Calculated properties

crystal & symmetry & system & theory & remark & result & experiment \\
\hline
MnP-type PtGe & - & -3% biaxial strain in the (001) plane & HSE12s & - & calculated band gap 0.00 eV & unstrained PtGe (Pnma): band gap 0 eV (a metal, no gap) \\
GaAl$_2$P$_2$Sb & #119 & - & PBEsol+D3 & - & bulk modulus 76 GPa & - \\
LaMn$_2$O$_6$ & #162 & - & SevenNet-0 (machine-learned potential) & - & volume 12.6 Å³/atom & - \\
Y$_2$PdAg & #123 & +2% biaxial strain in the (110) plane, other dimensions held & PBEsol & without LO-TO splitting & highest zone-center phonon frequency 162 cm-1 & - \\
TiO$_2$(B) & - & - & BEEF-vdW & - & formation energy -3.10 eV/atom & TiO2 (phase not stated): formation enthalpy -944.7 kJ/mol, or -3.2639 eV/atom (from enthalpy of combustion of the metal) \\
IrCu$_3$Ag$_2$ & #164 & - & MACE-MPA-0 (machine-learned potential) & - & volume 14.5 Å³/atom & - \\
YMn2Cu & #160 & - & MACE-MPA-0 (machine-learned potential) & without LO-TO splitting & highest zone-center phonon frequency 218 cm-1 & - \\
Mg$_2$Cd$_2$Se$_3$S & #1 & - & PBEsol & - & shear modulus (Hill average) 9.55 GPa; Young's modulus (Hill average) 25.33 GPa; highest zone-centre vibration of the computed cell 338.9 cm⁻¹; energy of mixing from MgCdSe2 and MgCdS2 in the Pc structure -7.394 meV/atom; Poisson's ratio (Hill average) 0.327; longitudinal speed of sound in a polycrystal 2.851 km/s & - \\